Calculated properties

orthorhombic GeH3Cl (Cmc21, #36), at 3 GPa by TASK → theoretical smallest direct gap 6.478 eV
rhombohedral PbGeSeTe (R3m, #160) by revPBE0 → theoretical smallest direct gap 1.352 eV
trigonal MgAs2O6 (P-31m, #162) by DFT (r2SCAN) → theoretical smallest direct gap 4.084 eV
orthorhombic Rb3K3OSe2 (Fmm2, #42) by DD-RSH-CAM → theoretical smallest direct gap 3.174 eV
double perovskite Ba2MgTeO6 by hybrid DFT (HSE06) → theoretical smallest direct gap 4.072 eV
defect chalcopyrite CdGa2Se4 by hybrid DFT (HSE06) → theoretical smallest direct gap 2.403 eV [measured: smallest direct gap 2.5 eV (direct, photoconductivity)]
tetragonal ordered In0.75Ga0.25P (P-4m2, #115) by GW (G0W0 from HSE06) → theoretical smallest direct gap 1.721 eV [measured: In0.75Ga0.25P (P63mc): band gap 1.6 eV (nanostructure, 10 K, photoluminescence assigned to band-to-band emission)]
tetragonal ordered Ga0.8Al0.2N (I-4, #82) by HISS → theoretical smallest direct gap 4.544 eV, hole mass (harmonic mean over directions) 0.503 m_e, shear modulus (Hill average) 127.4 GPa, Young's modulus (Hill average) 320.0 GPa, elastic constant C11 356.6 GPa, elastic constant C12 130.0 GPa [measured: Ga0.8Al0.2N (alloy, P63mc): optical gap 3.88 eV (film, n-type, on sapphire, from transmission cut-off near 320 nm, nominal composition, optical transmission)]
SrHfO3 (Cmcm) by TPSSh → theoretical smallest direct gap 4.975 eV [measured: SrHfO3 (Pnma): band gap 6.1 eV (film, spectroscopic ellipsometry)]
monoclinic ordered Zn0.5Cd0.5Se0.75Te0.25 (Pm, #6) by GW (G0W0 from r2SCAN) → theoretical smallest direct gap 1.295 eV
monoclinic KTlTeSe4 (Cm, #8), +1.6% biaxial strain in the (001) plane by MN12-SX → theoretical smallest direct gap 1.700 eV
orthorhombic SnSSe (I212121, #24) by M06-2X → theoretical smallest direct gap 4.944 eV
cubic ordered Zn0.75Cd0.25S (P-43m, #215) by mTASK → theoretical smallest direct gap 3.675 eV [measured: Zn0.75Cd0.25S (alloy, P63mc): band gap 3.2 eV (film, optical absorption)]
tetragonal ordered Cd0.25Hg0.75Te (I-42m, #121) by hybrid DFT (HSE06) → theoretical smallest direct gap 0.274 eV
tetragonal Li2BaSbP (I4mm, #107) by SOGGA11-X → theoretical smallest direct gap 2.300 eV
orthorhombic ZrMo2O8, -2% uniaxial strain along [001] by DFT (r2SCAN) → theoretical smallest direct gap 3.794 eV
TiTeHI (R3m), on the lattice of TiSeHI by r2SCAN+D3(BJ) → theoretical smallest direct gap 1.542 eV
La3YO6 (P3m1) by hybrid DFT (HSE06) → theoretical smallest direct gap 5.500 eV
rhombohedral Pb3SiO8 (R-3, #148) by M06-2X → theoretical smallest direct gap 3.753 eV
trigonal MgZn2O3 (P-3m1, #164) by DD-r2SCANH → theoretical smallest direct gap 4.664 eV [measured: MgZn2O3 (alloy, P63mc): band gap 3.99 eV (film, optical transmission)]
orthorhombic La2Y2O4TeSe (Amm2, #38), +2% biaxial strain in the (001) plane, other dimensions held by LC-ωPBE → theoretical smallest direct gap 7.438 eV
orthorhombic Ba2MgAs2 (Cmc21, #36) by DFT (LDA) → theoretical smallest direct gap 0.784 eV
orthorhombic Cd5Hg2S6Se (Imm2, #44), +2% uniaxial strain along [100], other dimensions held by DFT-PBEsol → theoretical smallest direct gap 0.252 eV
monoclinic PbSb2O6 (C2/m, #12), on the lattice of PbV2O6 by HSEsol → theoretical smallest direct gap 2.295 eV
trigonal CsGeSbI6 (P312, #149), at 4 GPa by DFT-PBEsol → theoretical smallest direct gap 1.840 eV
monoclinic SnHf4O9 (C2, #5) by optB86b-vdW → theoretical smallest direct gap 3.551 eV
monoclinic BaAg2SnS2Se2 (C2, #5), +2% biaxial strain in the (001) plane, other dimensions held by DD-PBE0 → theoretical smallest direct gap 1.973 eV
tetragonal Rb2CdF2Cl2 (I4/mmm, #139), at 1.5 GPa by DFT (LDA) → theoretical smallest direct gap 3.777 eV
Sr3PbO4 (Amm2) by hybrid DFT (HSE06) → theoretical smallest direct gap 2.747 eV
orthorhombic BeZn4SeTe4 (Imm2, #44) by hybrid DFT (HSE06) → theoretical smallest direct gap 2.348 eV
monoclinic HgTl2PbBr4 (C2/m, #12) by SCAN0 → theoretical smallest direct gap 3.796 eV
Cd2Hg2ZnS5 (R3m) by hybrid DFT (HSE06) → theoretical smallest direct gap 1.215 eV